{"compound": "scheelite-type hafnium germanate", "lab value": "a = 4.862, c = 10.497 Å", "method": "DFT (PBEsol)", "cell parameter a [Å]": 4.853, "unit cell dimension c [Å]": 10.48}
{"compound": "AsGaInN", "space_group": "R3m", "method": "DFT (PBE)", "cell parameter a [Å]": 3.810, "unit cell dimension c [Å]": 18.75}
{"compound": "Heusler MnNi₂Sn", "space_group": "Fm-3m", "lab value": "a = 6.052 Å (L2_1)", "method": "DFT (PBEsol)", "cell parameter a [Å]": 5.963, "D_calc [g/cc]": 9.119, "average distance from each atom to its closest neighbor [Å]": 2.582, "smallest interatomic separation [Å]": 2.582}
{"compound": "HgMg2ZnS2Te2", "space_group": "P1", "method": "DFT (PBEsol)", "cell parameter a [Å]": 4.226, "lattice constant b [Å]": 7.260, "unit cell dimension c [Å]": 7.443, "D_calc [g/cc]": 4.889, "average distance from each atom to its closest neighbor [Å]": 2.506, "average distance d_avg from Zn to the 4 nearest atoms [Å]": 2.493}
{"compound": "titanium tetrachloride", "space_group": "C2/c", "lab value": "TiCl4 (P21/c): density 2.06 g/cm³ (solid state)", "method": "r2SCAN+D3(BJ)", "cell parameter a [Å]": 11.54, "lattice constant b [Å]": 7.099, "unit cell dimension c [Å]": 5.940, "D_calc [g/cc]": 2.589, "average distance from each atom to its closest neighbor [Å]": 2.252, "conventional unit-cell parameter β [deg]": 90.42}
{"compound": "BCoFe", "space_group": "Ima2", "method": "DFT (PBEsol)", "cell parameter a [Å]": 4.161, "lattice constant b [Å]": 4.993, "unit cell dimension c [Å]": 4.985, "D_calc [g/cc]": 8.056, "average distance from each atom to its closest neighbor [Å]": 2.111, "smallest interatomic separation [Å]": 2.080}
{"compound": "AlN₂Sc", "space_group": "C2/m", "method": "DFT (PBEsol)", "cell parameter a [Å]": 10.03, "lattice constant b [Å]": 3.025, "unit cell dimension c [Å]": 5.258, "D_calc [g/cc]": 4.218, "average distance from each atom to its closest neighbor [Å]": 2.096, "conventional unit-cell parameter β [deg]": 99.48}
{"compound": "AgW₃", "space_group": "Pm-3m", "method": "DFT (PBEsol)", "cell parameter a [Å]": 3.969}
{"compound": "SnSi2Ge3", "space_group": "P3m1", "system": "Al substituting for Si (site 2 of 2), 1 in 8", "method": "DFT (PBEsol)", "cell parameter a [Å]": 4.054, "unit cell dimension c [Å]": 10.03, "mean distance between the dopant and its 4 nearest neighbours [Å]": 2.468, "volume change per atom [%]": 0.532}
{"compound": "Ca4AlBi", "space_group": "P4mm", "system": "Na substituting for Ca (5-fold site), 1 in 16", "method": "DFT (PBE)", "cell parameter a [Å]": 4.887, "unit cell dimension c [Å]": 8.443, "mean distance between the dopant and its 5 nearest neighbours [Å]": 3.553, "volume change per atom [%]": 0.728}
{"compound": "PbCaTa2O6", "space_group": "I-42m", "method": "DFT (PBE)", "cell parameter a [Å]": 5.684, "unit cell dimension c [Å]": 8.162}
{"compound": "B₅Mo₉P", "space_group": "Amm2", "system": "mid pair", "method": "DFT (r2SCAN)", "cell parameter a [Å]": 9.489, "lattice constant b [Å]": 8.518, "unit cell dimension c [Å]": 8.756, "minimum P–P separation [Å]": 3.141}
{"compound": "CKNS", "space_group": "Pbcm", "system": "calcium at the potassium position (CaK), doped with 25% calcium", "method": "DFT (r2SCAN)", "cell parameter a [Å]": 6.547, "lattice constant b [Å]": 6.443, "unit cell dimension c [Å]": 7.329, "mean distance between the dopant and its 4 nearest neighbours [Å]": 2.525, "volume change per atom [%]": -7.543}
{"compound": "PdP2", "space_group": "C2/c", "method": "DFT (PBEsol)", "cell parameter a [Å]": 6.780, "lattice constant b [Å]": 5.850, "unit cell dimension c [Å]": 5.860, "conventional unit-cell parameter β [deg]": 122.0}
{"compound": "As₂In₄NP", "space_group": "P1", "method": "DFT (PBE)", "cell parameter a [Å]": 4.128, "lattice constant b [Å]": 7.140, "unit cell dimension c [Å]": 7.175}
{"compound": "stishovite (silica)", "lab value": "a = 4.179, c = 2.665 Å (powder)", "method": "DFT (PBEsol)", "cell parameter a [Å]": 4.196, "unit cell dimension c [Å]": 2.679}
{"compound": "La₅O₉Y", "space_group": "P3m1", "system": "zirconium at the lanthanum position (ZrLa) (site 4 of 5), sublattice concentration 1/15", "method": "DFT (PBE)", "cell parameter a [Å]": 3.883, "unit cell dimension c [Å]": 18.30, "mean distance between the dopant and its 4 nearest neighbours [Å]": 2.092, "volume change per atom [%]": -1.646}
{"compound": "MoTaW", "space_group": "P3m1", "method": "DFT (PBE)", "cell parameter a [Å]": 4.538, "unit cell dimension c [Å]": 2.798}
{"compound": "GaAl3N2As2", "space_group": "R3m", "system": "S substituting for N (next to 3 Al and 1 Ga), 1 in 8", "method": "DFT (PBEsol)", "cell parameter a [Å]": 3.595, "unit cell dimension c [Å]": 35.85, "mean distance between the dopant and its 4 nearest neighbours [Å]": 2.440, "volume change per atom [%]": 5.464}
{"compound": "Al₆TiW", "space_group": "C2/m", "method": "DFT (PBE)", "cell parameter a [Å]": 9.283, "lattice constant b [Å]": 3.804, "unit cell dimension c [Å]": 7.677}
{"compound": "HfN₃Zr₂", "space_group": "P-3m1", "system": "lead at the zirconium position (PbZr), sublattice concentration 1/8", "method": "DFT (r2SCAN)", "cell parameter a [Å]": 3.259, "unit cell dimension c [Å]": 8.031, "mean distance between the dopant and its 6 nearest neighbours [Å]": 2.478, "volume change per atom [%]": 3.602}
{"compound": "C₂GaV", "space_group": "P3m1", "method": "DFT (PBEsol)", "cell parameter a [Å]": 3.394, "unit cell dimension c [Å]": 9.452, "D_calc [g/cc]": 5.096, "average distance from each atom to its closest neighbor [Å]": 1.948, "smallest interatomic separation [Å]": 1.877}
{"compound": "AuIrSn₂Zr₂", "space_group": "R3m", "method": "DFT (PBEsol)", "cell parameter a [Å]": 4.509, "unit cell dimension c [Å]": 22.02}
{"compound": "NiRuSi₂", "space_group": "Pmn2₁", "method": "DFT (r2SCAN)", "cell parameter a [Å]": 3.033, "lattice constant b [Å]": 5.421, "unit cell dimension c [Å]": 6.197, "D_calc [g/cc]": 7.037, "average distance from each atom to its closest neighbor [Å]": 2.333, "smallest interatomic separation [Å]": 2.332}